Calculated properties

## CsHg2InCl4 [P1]
r2SCAN+rVV10 results
mean atomic volume: 32 Å³ per atom

## Y<sub>3</sub>Ga<sub>4</sub>Al<sub>4</sub> [Immm, #71]
r2SCAN meta-GGA results
mean atomic volume: 20 Å³ per atom

## CsK2PdF5 [P4/mbm]
r2SCAN meta-GGA results
mean atomic volume: 18 Å³ per atom

## Pd5AuSn4 [Immm]
r2SCAN meta-GGA results
mean atomic volume: 19 Å³ per atom

## TaCrB<sub>3</sub> [Cmcm, #63]
r2SCAN meta-GGA results
mean atomic volume: 9 Å³ per atom

## elpasolite Cs<sub>2</sub>NaSmF<sub>6</sub>
r2SCAN meta-GGA results
mean atomic volume: 19 Å³ per atom

## TiPdAs [P-62m]
r2SCAN meta-GGA results
mean atomic volume: 16 Å³ per atom

## CsBaNpO<sub>4</sub> [I4mm, #107]
r2SCAN meta-GGA results
mean atomic volume: 20 Å³ per atom

## ScIrSn<sub>2</sub> [Cmcm, #63]
r2SCAN meta-GGA results
mean atomic volume: 20 Å³ per atom

## Pd<sub>5</sub>Cu<sub>6</sub>Au [Immm, #71]
r2SCAN meta-GGA results
mean atomic volume: 13 Å³ per atom

## GaPSe<sub>2</sub>S<sub>2</sub> [C2, #5]
r2SCAN+rVV10 results
mean atomic volume: 24 Å³ per atom

## LaYAl<sub>6</sub> [P-6m2, #187]
r2SCAN meta-GGA results
mean atomic volume: 21 Å³ per atom

## Fr2HF [I41/amd]
r2SCAN+rVV10 results
mean atomic volume: 30 Å³ per atom

## TiNi5Sb [P4/mmm]
r2SCAN meta-GGA results
mean atomic volume: 13 Å³ per atom

## Na<sub>2</sub>PdO<sub>2</sub> [Cmc2<sub>1</sub>, #36]
r2SCAN meta-GGA results
mean atomic volume: 13 Å³ per atom

## ScZrGa [Fmmm, #69]
r2SCAN meta-GGA results
mean atomic volume: 21 Å³ per atom

## KEuHgSb [F-43m, #216]
r2SCAN+rVV10 results
mean atomic volume: 31 Å³ per atom

## Cs<sub>2</sub>CuF<sub>8</sub> [C2/m, #12]
r2SCAN meta-GGA results
mean atomic volume: 18 Å³ per atom

## Er<sub>3</sub>Au<sub>3</sub>Sb<sub>4</sub> [I-43d, #220]
r2SCAN meta-GGA results
mean atomic volume: 24 Å³ per atom

## NH4HPO3F [P-1]
r2SCAN+rVV10 results
mean atomic volume: 9 Å³ per atom
experiment: volume 9.12 Å³/atom (diffraction)

## Tl<sub>2</sub>Fe<sub>2</sub>Cl<sub>7</sub> [Cm, #8]
r2SCAN+U+rVV10 results
mean atomic volume: 30 Å³ per atom

## Sc3TeCl7 [P3m1]
r2SCAN+rVV10 results
mean atomic volume: 28 Å³ per atom

## CaReO4Cl [C2/m]
r2SCAN meta-GGA results
mean atomic volume: 21 Å³ per atom

## CsCl-type CaTe
r2SCAN+rVV10 results
mean atomic volume: 30 Å³ per atom
experiment: CaTe (Fm-3m): volume 31.93 Å³/atom (diffraction)